Experimentally, TiO2 (P42/mnm) has a volume of 10.41 Å³/atom (diffraction). According to SevenNet-0 (machine-learned potential), TiO2-II has a volume per atom of 11 A^3/atom. According to GFN1-xTB (tight binding), ordered Ge0.125Si0.875 in Amm2, no. 38 has a volume per atom of 22 A^3/atom. According to DFT-PBE, BaFe9As2P3 in P6_3/mmc, no. 194 has a volume per atom of 14 A^3/atom. According to DFT-PBEsol, YHfFe4 in F-43m has a volume per atom of 14 A^3/atom. At the PET-OMAD-S+D3(BJ) (machine-learned potential) level, SnMgO2 in P4mm, no. 99 (at 4 GPa) shows a volume per atom of 14 A^3/atom. At the SevenNet-l3i5 (machine-learned potential) level, FeTaS4 in Cmmm, no. 65 (+0.5% biaxial strain in the (001) plane) shows a volume per atom of 18 A^3/atom. According to PET-MAD-S 1.6 (machine-learned potential), Ti2NbTa2C5 in R3m has a volume per atom of 11 A^3/atom. According to PET-OMAD-S (machine-learned potential), YAlGa2N4 in I-4, no. 82 (-1.6% uniaxial strain along [001]) has a volume per atom of 12 A^3/atom. Experiment gives CoS2 (Pa-3) a volume of 14.16 Å³/atom (295 K, diffraction). According to DFT-PBEsol, CoS2 in Pa-3, no. 205 (spins ferromagnetic) has a volume per atom of 13 A^3/atom. At the rVV10 level, AlBP2 in P-6m2, no. 187 shows a volume per atom of 22 A^3/atom. According to GFN1-xTB (tight binding), Si4Ge3C in P-43m, no. 215 (+3% biaxial strain in the (111) plane) has a volume per atom of 20 A^3/atom. According to DFT-PBEsol, ordered CsI0.5Br0.5 in Fm-3m, no. 225 has a volume per atom of 42 A^3/atom. When unstrained Bi (R-3m) is measured, the volume is 34.99 Å³/atom (4 K, diffraction). At the DFT (LDA) level, Bi-I (-0.5% biaxial strain in the (0001) plane) shows a volume per atom of 33 A^3/atom. According to DFT-PBE, V2TaMoP4 in P-6m2, no. 187 (-3% biaxial strain in the (0001) plane) has a volume per atom of 14 A^3/atom. According to DFT (LDA), ordered Hf0.25Ti0.75Si in Pmn2_1, no. 31 (-0.5% biaxial strain in the (001) plane) has a volume per atom of 15 A^3/atom. According to PET-OMat-S (machine-learned potential), Fe2CoPd3Ni2 in Amm2 has a volume per atom of 13 A^3/atom. At the PET-OMAD-S (machine-learned potential) level, AlP in P-6m2, no. 187 shows a volume per atom of 17 A^3/atom. According to DFT-PBEsol, ordered Cd0.5Hg0.5Te in Cm, no. 8 has a volume per atom of 34 A^3/atom. According to SevenNet-l3i5 (machine-learned potential), La5AlO9 in P3m1 has a volume per atom of 15 A^3/atom. As measured, BaCoO2 (P3121) has a volume of 16.62 Å³/atom (diffraction). At the MACE-MPA-0 (machine-learned potential) level, BaCoO2 in P3_121, no. 152 shows a volume per atom of 17 A^3/atom. At the AM05 level, LuLiH2F2 in R3m, no. 160 (at 8 GPa) shows a volume per atom of 10 A^3/atom. At the DFT (LDA) level, FeSi-type RuSi in P2_13, no. 198 shows a volume per atom of 13 A^3/atom. According to DFT-PBEsol, SrCaTa2O6 in Amm2, no. 38 has a volume per atom of 12 A^3/atom. At the rev-vdW-DF2 level, Mn2Ge2Se3Te in Pm (-0.8% uniaxial strain along [100]) shows a volume per atom of 22 A^3/atom. In the lab, ZnGeAs2 (I-42d) shows a volume of 22.40 Å³/atom (diffraction). According to WC, chalcopyrite ZnGeAs2 has a volume per atom of 23 A^3/atom. According to DFT-PBE, Fe3Co2Ni in P4/mmm, no. 123 (+1% biaxial strain in the (100) plane) has a volume per atom of 12 A^3/atom. Measurements on TaC (Fm-3m) find a volume of 11.04 Å³/atom (diffraction). At the DFT-r2SCAN level, TaC in F-43m, no. 216 shows a volume per atom of 14 A^3/atom. According to DFT-PBE, NaLi2F3 in I4/mmm (+1% uniaxial strain along [001]) has a volume per atom of 10 A^3/atom. Experiment gives AuZn (Pm-3m) a volume of 15.48 Å³/atom (diffraction). According to PET-MAD-S 1.6 (machine-learned potential), CsCl-type AuZn has a volume per atom of 16 A^3/atom. According to SevenNet-l3i5 (machine-learned potential), Ti3V2CN4 in R3m, no. 160 (at 3 GPa) has a volume per atom of 9 A^3/atom. At the DFT-PBEsol level, Hf5Al2C3 in R-3m, no. 166 shows a volume per atom of 16 A^3/atom. At the PET-OMAD-S (machine-learned potential) level, ordered Na0.5Li0.5C in Imm2, no. 44 (+3% biaxial strain in the (010) plane) shows a volume per atom of 16 A^3/atom.